Calculated properties

1. ordered Rb₀.₈Na₀.₂H (No. 166): SevenNet-0 (machine-learned potential) softest optical mode frequency at q = 0 (negative if unstable) 32.29 cm^-1
2. ordered ZrPtSe₂.₅Te₁.₅ (No. 156): HSE06+D3(BJ) (remark: doubtful: it includes the strain energy of another functional's geometry) enthalpy of formation -0.92 eV per atom
3. CuInSe₂ (No. 46), chemically ordered, Ima2: r2SCAN meta-GGA crystallographic density Dx 5.684 g/cm^3, mean distance to the closest neighbouring atom 2.459 Å, lattice constant a 8.209 Å, b-axis lattice constant 8.220 Å, unit-cell edge length c 11.65 Å; vs experiment: CuInSe2 (chalcopyrite, I-42d): density 5.89 g/cm³
4. SbNO (I212121): r2SCAN meta-GGA elastic-constant Debye temperature TD 202.8 K
5. Sr2Pb2Mg2P2BiSb (Cm), on the lattice of Sr2Ca2Mg2P2BiSb: HSE12 calculated band gap 0.78 eV
6. Sc₄NiPt₂Au (No. 166): DFT (PBEsol) enthalpy of formation -0.94 eV per atom
7. Fe₂Pt₅Ni₂Si (No. 123): PET-OMat-S (machine-learned potential) (remark: without LO-TO splitting) top zone-centre optical mode 325 cm^-1
8. Hf₅IrGa₂ (No. 139): MACE-MPA-0 (machine-learned potential) (remark: without LO-TO splitting) top zone-centre optical mode 164 cm^-1
9. WOF₄ (No. 15): rVV10 average volume per atom 14.8 Å³ per atom; vs experiment: WOF4 (C2/m): volume 14.86 Å³/atom (diffraction)
10. Al₂W₂O₇ (No. 12), at 10 gigapascals: r2SCAN+SOC calculated band gap 0.00 eV
11. Pb₃HgTe₄ (No. 123), at 4 gigapascals: r2SCAN meta-GGA (remark: doubtful) refractive index at a wavelength of 589 nm 4.628, imaginary part of the refractive index at 589 nm 4.071
12. LiTlO (No. 186): rVV10 enthalpy of formation -1.22 eV per atom
13. distorted 1T-NbTe₂, +4.5% (010) biaxial strain: HSE06 hybrid DFT average DOS within approximately ±0.2 eV of the Fermi level 0.310 states/eV per atom
14. Sc2AsTe (R-3m): CHGNet 0.3.0 (machine-learned potential) average volume per atom 23.2 Å³ per atom
15. MnFePt₂Ni₄ (No. 25), -1.6% (001) biaxial strain: BEEF-vdW average DOS within approximately ±0.2 eV of the Fermi level 0.762 states/eV per atom, spin polarization ratio near the Fermi energy -30.22 %, largest local spin magnetic moment μ_spin 3.425 μB
16. Li₂SnSTe₂ (No. 156): r2SCAN-L average DOS within approximately ±0.2 eV of the Fermi level 0.443 states/eV per atom
17. LiAlPb₂O₆ (No. 146): HSE06 hybrid DFT calculated band gap 2.05 eV
18. Zr₄ZnC₂Bi (No. 187): r2SCAN meta-GGA power reflection coefficient at 589 nm 51.09 %, refractive index at a wavelength of 589 nm 2.361, imaginary part of the refractive index at 589 nm 2.830, refractive index at a wavelength of 193 nm 1.903, imaginary part of the refractive index at 193 nm 2.127
19. Pd₂SbTe₃ (No. 164): HSE06 hybrid DFT average DOS within approximately ±0.4 eV of the Fermi level 0.384 states/eV per atom
20. BaPdSn3 (I4mm): r2SCAN meta-GGA average DOS within approximately ±0.2 eV of the Fermi level 0.344 states/eV per atom
21. As₂S₂Se (No. 166): PET-OMat-S+D3(BJ) (machine-learned potential) (remark: without LO-TO splitting) top zone-centre optical mode 305 cm^-1
22. cubic CsPbCl3 (Pm-3m), +3% uniaxial strain along [110]: DFT-LDA strain energy per atom 1.546 meV atom⁻¹, uniaxial stress (tension positive) 0.511 GPa
23. ordered Cd₀.₆Zn₀.₄S₀.₄Te₀.₆ (No. 44): DFT (PBEsol) enthalpy of formation -0.47 eV per atom
24. C12H16NiO2S8 (P-1), at 4 GPa: DD-r2SCANH calculated Eg (direct) 1.081 eV